DFT results

Crystal; Space group; Case; Method; Calculated E_g [eV]; measured
indium; I4/mmm; under uniaxial strain of +3% in the [001] direction, other dimensions fixed; TM; 0.00; unstrained In (I4/mmm): band gap 0 eV (a metal, no gap)
Sr2Ge3O8; C2/m; -; B3LYP; 4.95; -